Calculated properties

Au₃Sr₂Ge [R3̄m, rhombohedral], -1.5% isotropic strain within the (0001) plane / r²SCAN / lattice parameter a 5.757 Å / c lattice constant 13.99 Å / density 10.41 g cm⁻³ / mean nearest-neighbour distance 3.023 Å / shortest Au–X distance (X in the first shell) 2.863 Å / d_max from Au to its first coordination shell 3.374 Å
CZSiS [Pc, monoclinic], -2% uniaxial deformation along [100] / r²SCAN / lattice parameter a 5.990 Å / unit-cell parameter b 6.402 Å / c lattice constant 9.525 Å / density 4.077 g cm⁻³ / mean nearest-neighbour distance 2.193 Å / shortest Zn–X distance (X in the first shell) 2.310 Å [expt.: Cu2ZnSiS4 (Pc): a = 6.134 Å (synchrotron powder X-ray diffraction, on the paper's own axes); unstrained Cu2ZnSiS4 (β, orthorhombic): density 3.981 g/cm³ (180 K, X-ray density)]